{"formula": "Al3SbAs2", "sg": "Imm2", "xc": "r²SCAN+rVV10", "ΔHf [eV atom⁻¹]": -0.46}
{"formula": "W2N3", "sg": "P63/mcm", "xc": "r²SCAN", "G-modulus [GPa]": 213, "Young's modulus (Y) [GPa]": 512}
{"formula": "ScH2I", "sg": "P2_1/c", "xc": "QSGW with the vertex", "QP energy gap at the vertex-corrected QSGW level [eV]": 3.42, "vertex-corrected QSGW direct band gap [eV]": 3.58}
{"formula": "cesium copper tantalum selenide Cs2CuTaSe4", "sg": "Fddd", "xc": "r²SCAN+rVV10", "G-modulus [GPa]": 7, "Young's modulus (Y) [GPa]": 18}
{"formula": "TeO3", "sg": "Fd-3m", "xc": "HSE06", "calculated smallest valence-to-conduction band separation at the same k-point [eV]": 2.56, "calculated E_gap with SO coupling [eV]": 2.19, "experiment": "TeO3 (R-3c): band gap 3.1 eV (reanalysis of a published diffuse reflectance spectrum)"}
{"formula": "aluminum oxide Al5O8", "sg": "P6_3mc", "xc": "r²SCAN", "remark": "the magnetic order is undecided", "net spin moment [μB/atom]": 0.08}
{"formula": "barium zirconium sulfide Ba3Zr2S7", "sg": "C2", "xc": "r²SCAN+rVV10", "net spin moment [μB/atom]": 0.00}
{"formula": "Nd7B8C8TeSeS3", "sg": "P1", "xc": "r²SCAN+rVV10", "B0 [GPa]": 127}
{"formula": "Al4(P2S6)3", "sg": "C2", "xc": "r²SCAN+rVV10", "ΔHf [eV atom⁻¹]": -0.63}
{"formula": "OsPd8Au3Sn12 intermetallic", "sg": "P2/m", "xc": "r²SCAN", "net spin moment [μB/atom]": 0.00}
{"formula": "Fe2CoPd2 intermetallic", "sg": "I4/mmm", "xc": "r²SCAN", "maximum local magnetic moment [μB]": 3.25, "spontaneous magnetization [T]": 1.55, "unsigned degree of spin polarisation at EF [%]": 56, "energy by which FM order is favored over the best competing order [meV per magnetic atom]": 7}
{"formula": "CaAg16In15Se16S15At", "sg": "P1", "xc": "HSEsol", "crystallographic density Dx [g/cm3]": 5.44}
{"formula": "Fe2PdPt", "sg": "P4/mmm", "xc": "r²SCAN", "crystallographic density Dx [g/cm3]": 12.43, "E_compound − E_competing phases [meV per atom]": 2, "cohesive energy per atom [eV atom⁻¹]": 5.01, "DOS(EF) [per eV per atom]": 0.61}
{"formula": "NdAsO3", "sg": "Pnma", "xc": "HSE06", "remark": "4f levels left out", "calculated energy band gap [eV]": 3.65}
{"formula": "AlTi15O32", "sg": "Cmmm", "xc": "r²SCAN+U", "G-modulus [GPa]": 124, "Young's modulus (Y) [GPa]": 316}
{"formula": "Nb2IrAl3", "sg": "P63/mmc", "xc": "r²SCAN", "signed spin polarisation of the current (majority +, minority −) [%]": 0.00, "lowest intraband plasma frequency over all polarization directions [eV]": 2.59, "maximum directional plasma frequency ωp,max [eV]": 3.56, "ρ × λ [10⁻¹⁶ Ω m²]": 19.6, "minimum ρλ over the transport axes [10⁻¹⁶ Ω m²]": 14.6, "(ρλ)_max (worst axis) [10⁻¹⁶ Ω m²]": 23.6}